First-principles data

Within PBE, RbAlHf2S6 in P4/mmm is found to have a V/N of 25.8 Å³/atom.
AgCu2Sn in Cmcm was studied in MACE-MPA-0 (machine-learned potential), where its V/N equals 16.1 Å³/atom.
Within PBE+D3(BJ), TiSTe in P3m1, no. 156 is found to have a V/N of 21.6 Å³/atom.
In$_3$Al$_2$P$_5$ in Cm, no. 8 was studied in PBEsol, where its V/N equals 23.3 Å³/atom.
Within MACE-MPA-0 (machine-learned potential), Sc$_4$InN$_5$ in I4/m, no. 87 is found to have a V/N of 11.7 Å³/atom.
K$_3$B$_2$Ta$_2$NbO$_{12}$ in Amm2, no. 38 was studied in r2SCAN, where its V/N equals 13.2 Å³/atom.
Within PET-MAD-S 1.6 (machine-learned potential), ZrTi$_3$N$_4$ in R$\bar{3}$m, no. 166 is found to have a V/N of 10.2 Å³/atom.
MnCo$_3$ in R$\bar{3}$m, no. 166 was studied in PET-OMat-S (machine-learned potential), where its V/N equals 11.4 Å³/atom.
Mn2V2O7 in C2/m was studied in PBEsol, where its V/N equals 12.0 Å³/atom. In experiments on it, the volume is 12.85 Å³/atom (diffraction).
Within PBE, TaNbO$_5$ in P2/m, no. 10 is found to have a V/N of 17.8 Å³/atom.
Within PBEsol, bcc In is found to have a V/N of 25.8 Å³/atom. When In (I4/mmm) is measured, the volume is 25.49 Å³/atom (diffraction).
TaNbP$_2$ in Pmm2, no. 25 was studied in PBEsol, where its V/N equals 15.5 Å³/atom.